First-principles data

* BaTa2O6 (Fm-3m): r2SCAN calculated bandgap energy 2.49 eV [observed: BaTa2O6 (orthorhombic): band gap 4.1 eV]
* monoclinic Ta3InO9 (P21/m): HSE06 calculated bandgap energy 4.52 eV
* ε-InSe (P-6m2): HSE06 calculated bandgap energy 1.15 eV [observed: band gap 1.31 eV (4 K, near-band-edge photoluminescence peak)]
* CdTe: HSEsol calculated bandgap energy 1.51 eV [observed: band gap 1.56 eV (zincblende, 300 K)]